Calculated properties

crystal & symmetry & theory & α$_{L}$ (directional avg., 300 K, ML potential) [ppm/K] & mean linear thermal expansion coefficient from 300 to 1000 K predicted by a machine-learning potential [ppm/K] & mean Grüneisen constant at 300 K using a machine-learned force field & constant-volume temperature derivative of pressure at 300 K from a machine-learned force field [MPa/K] & a-axis CTE at 300 K (MLIP) [ppm/K] & α$_{b}$ (300 K, MLIP) [ppm/K] & measured \\
\hline
Al$_{2}$SiO$_{5}$ & #58 & a learned potential, quasi-harmonic to first order, on a structure that the potential relaxed and DFT didn't & 5.1 & 6.9 & 1.01 & 2.39 & 9.2 & 5.8 & linear thermal expansion coefficient 8.7 10⁻⁶/K (andalusite, 298 to 573 K), Grüneisen parameter 1.283 (andalusite, 298 K), linear thermal expansion coefficient 8.5 10⁻⁶/K (300 to 1273 K, powder XRD) \\